DFT results

GGA-PBE gives Rb2LiCuCl4 (space group Fddd) a mean atomic volume of 28.3 Å3/atom. r²SCAN predicts that CsPbO(CO3) (space group P1, #1) has a mean atomic volume of 17.6 Å3/atom. GGA-PBE gives Ru2B3 (space group P63/mmc) a mean atomic volume of 9.4 Å3/atom. In experiments on it, the volume is 9.36 Å³/atom (diffraction). r²SCAN predicts that Y2Hf2O7 (space group Cmcm, #63) has a mean atomic volume of 12.6 Å3/atom. r²SCAN gives WMoO6 (space group P4mm) a mean atomic volume of 14.0 Å3/atom. r²SCAN gives Ba2CuPdO4 (space group C2/m, #12) a mean atomic volume of 16.9 Å3/atom. r²SCAN predicts that LiNi2Si2 (space group P4/nmm) has a mean atomic volume of 13.2 Å3/atom. GGA-PBE predicts that Na2MgBeN2 (space group Cmc21, #36) has a mean atomic volume of 14.4 Å3/atom. GGA-PBE predicts that NaBH4 (space group Ama2, #40) has a mean atomic volume of 10.8 Å3/atom. r²SCAN+rVV10 predicts that BaPO3F (space group Pnma) has a mean atomic volume of 14.8 Å3/atom. r²SCAN gives chalcopyrite ZnGeAs2 a mean atomic volume of 22.5 Å3/atom. Experiment gives it a volume of 22.40 Å³/atom (diffraction). HSE predicts that FeRe2O8 (space group C2/m, #12) has a mean atomic volume of 17.7 Å3/atom. r²SCAN predicts that URhGe (space group P-62m) has a mean atomic volume of 18.9 Å3/atom. r²SCAN predicts that LiSc2Mg2Ti2C (space group R-3m, #166) has a mean atomic volume of 19.1 Å3/atom. r²SCAN gives Ta2MnFe3 (space group P63/mmc) a mean atomic volume of 13.5 Å3/atom. GGA-PBEsol predicts that V3Co (space group Pm-3n) has a mean atomic volume of 12.1 Å3/atom.